DFT results

[MACE-MPA-0 (machine-learned potential)] cubic potassium tantalate, +1% (110) biaxial strain: cell volume per atom = 13.3 Å³ per atom [lab value: unstrained KTaO3 (Pm-3m): volume = 12.69 Å³/atom (298 K, diffraction)]
[MACE-MPA-0 (machine-learned potential)] Si₄Se₅S (C2/m, no. 12) (remark: doubtful: it relaxed to a cell whose proportions differ from the given one's by over 8%): cell volume per atom = 21.7 Å³ per atom
[r2SCAN+D3(BJ)] Ti₂SnSe₆ (P3̄1m, no. 162), at 0.5 GPa: cell volume per atom = 23.1 Å³ per atom
[SevenNet-l3i5 (machine-learned potential)] TiCo4Pt (F-43m), -1.5% biaxial strain in the (111) plane: cell volume per atom = 12.3 Å³ per atom
[CHGNet 0.3.0 (machine-learned potential)] MgMoF₆ (P3̄1c, no. 163), -1.6% (0001) biaxial strain: cell volume per atom = 13.6 Å³ per atom
[DFT (LDA)] thortveitite-type Sc2Ge2O7 (C2/m), at 3 GPa: cell volume per atom = 11.9 Å³ per atom
[PET-OMat-S (machine-learned potential)] Cd₂Zn₅S₅Se₂ (R3m, no. 160): cell volume per atom = 22.8 Å³ per atom
[rVV10] CAsF₅N₂OSe₂ (P2₁/c, no. 14): cell volume per atom = 14.9 Å³ per atom
[MACE-MPA-0 (machine-learned potential)] GdNiO2 (R-3m): cell volume per atom = 17.1 Å³ per atom
[PET-MAD-S 1.6 (machine-learned potential)] Ga₂InP₂As (Pmm2, no. 25): cell volume per atom = 22.8 Å³ per atom
[N12] ZrSeS (P4̄m2, no. 115), uniaxial strain ε = -0.5% along [100]: cell volume per atom = 23.8 Å³ per atom
[TM] L12 UIn₃ (remark: not the ground state): cell volume per atom = 24.0 Å³ per atom [lab value: volume = 24.35 Å³/atom (diffraction)]
[BEEF-vdW] β-UCdO₄: cell volume per atom = 15.0 Å³ per atom [lab value: volume = 14.09 Å³/atom (diffraction)]
[DFT (PBEsol)] In₃Al₂Sb₃P₂ (C2/m, no. 12): cell volume per atom = 22.7 Å³ per atom
[DFT (PBEsol)] Nb₃Ni₄ (I4/mmm, no. 139), -1.5% (110) biaxial strain: cell volume per atom = 13.3 Å³ per atom
[DFT (PBEsol)] Cs₆OSe₂ (P3̄m1, no. 164): cell volume per atom = 37.0 Å³ per atom
[MACE-MPA-0 (machine-learned potential)] MgAl2O4 spinel (Fd-3m), -1% biaxial strain in the (110) plane: cell volume per atom = 9.6 Å³ per atom [lab value: unstrained MgAl2O4 (Fd-3m): volume = 9.87 Å³/atom (diffraction)]
[DFT (PBEsol)] FeMnPt₄Ni₄ (P4mm, no. 99) (remark: not the ground state): cell volume per atom = 12.6 Å³ per atom
[DFT (r2SCAN)] Ca7Bi3O2 (I4/mmm), +0.8% biaxial strain in the (001) plane: cell volume per atom = 25.3 Å³ per atom
[rev-vdW-DF2] Mo₄S₃ (R3̄m, no. 166): cell volume per atom = 15.8 Å³ per atom
[PET-MAD-S 1.6 (machine-learned potential)] inverse spinel Mg2TiO4 (Imma), +3% biaxial strain in the (001) plane: cell volume per atom = 11.0 Å³ per atom
[DFT (PBEsol)] Fe₃As₂O₈ (P1̄, no. 2): cell volume per atom = 12.3 Å³ per atom
[DFT (r2SCAN)] Cd₃Sn₂Se₃TeS (Cm, no. 8): cell volume per atom = 30.5 Å³ per atom
[DFT (r2SCAN)] Au₆Sn₂Bi₃Sb (Amm2, no. 38), uniaxial strain ε = +0.8% along [001]: cell volume per atom = 24.5 Å³ per atom
[r2SCAN+D3(BJ)] C₆H₅NO₂ (P1̄, no. 2), at 0.5 GPa: cell volume per atom = 8.9 Å³ per atom [lab value: C6H5NO2 (P-1) at ambient pressure: volume = 9.91 Å³/atom (295 K, diffraction)]
[r2SCAN+D3(BJ)] Bi₄As₂Se₃ (P3̄m1, no. 164): cell volume per atom = 27.9 Å³ per atom
[DFT (r2SCAN)] Ru₃Ir (Pmm2, no. 25): cell volume per atom = 13.7 Å³ per atom
[SevenNet-l3i5 (machine-learned potential)] VSn (P6/mmm, no. 191): cell volume per atom = 19.9 Å³ per atom
[rev-vdW-DF2] WSeBr₂I₂ (P1, no. 1): cell volume per atom = 33.0 Å³ per atom
[PET-MAD-S 1.6 (machine-learned potential)] MgGaAlSe₂TeS (P1, no. 1), 50% unlike-species pairs, P1 ordering: cell volume per atom = 26.3 Å³ per atom
[hybrid DFT (HSE06)] RhAgIr₆ (P4/mmm, no. 123): cell volume per atom = 14.3 Å³ per atom
[DFT (PBEsol)] MgPt₂Al (P4/mmm, no. 123), uniaxial strain ε = +1% along [001]: cell volume per atom = 14.9 Å³ per atom